Calculated properties

Calculations on LaScNiCu (space group Amm2) (on the lattice of LaYNiCu) with r²SCAN (remark: doubtful) yield an average electron speed at the Fermi level of 3.099 10⁵ m/s. Calculations on tetragonal MgZr3 (space group I4/mmm, #139) ((001) plane strained biaxially by +1.5%) with LDA (remark: doubtful) yield an average electron speed at the Fermi level of 2.361 10⁵ m/s. Calculations on tetragonal Ni2CuAl (space group P4/mmm, #123) with r²SCAN (remark: doubtful) yield an average electron speed at the Fermi level of 4.669 10⁵ m/s. Calculations on rhombohedral LaNiPtGa (space group R3m, #160) with r2SCAN+rVV10 (remark: doubtful) yield an average electron speed at the Fermi level of 4.817 10⁵ m/s. With LDA, we obtain for PdAg3 (space group Pm-3m) an average electron speed at the Fermi level of 8.886 10⁵ m/s. Calculations on CuAuIn2 (space group P4/mmm) (at 10 GPa) with r2SCAN+SOC (remark: doubtful) yield an average electron speed at the Fermi level of 10.25 10⁵ m/s. With GGA-PBEsol, we obtain for PdCd (space group Pm-3m) (remark: doubtful) an average electron speed at the Fermi level of 7.916 10⁵ m/s. Calculations on cubic Hf2PdGa (space group Fm-3m, #225) with LDA (remark: doubtful) yield an average electron speed at the Fermi level of 2.204 10⁵ m/s. Calculations on La2InSi (space group P4/mmm) (on the lattice of La2InGa) with WC (remark: doubtful) yield an average electron speed at the Fermi level of 2.584 10⁵ m/s. When unstrained V (Im-3m) is measured, the plasma energy is 5.29 eV (from infrared Drude fit, optical), the plasma energy is 4.92 eV (from infrared Drude fit, optical) and the plasma energy is 4.9 eV (295 K, Drude fit). With r2SCAN+rVV10, we obtain for V (space group Im-3m) (+0.75% uniaxial strain along [111]) an average electron speed at the Fermi level of 4.133 10⁵ m/s, a Drude plasma energy ħω_p averaged over directions of 8.246 eV, an intraband plasma frequency ωp (E ∥ ab) of 8.228 eV, a c-axis unscreened plasma energy of 8.281 eV, a ρ × λ (directional average) of 3.503 10⁻¹⁶ Ω m² and an in-plane ρ0 × λ (⊥ c) of 3.522 10⁻¹⁶ Ω m². With LDA+SOC, we obtain for MgY2Rh (space group P4/mmm) (remark: doubtful) an average electron speed at the Fermi level of 3.472 10⁵ m/s. With GGA-PBEsol, we obtain for tetragonal HfZnIn2 (space group P4/mmm, #123) (remark: doubtful) an average electron speed at the Fermi level of 7.286 10⁵ m/s.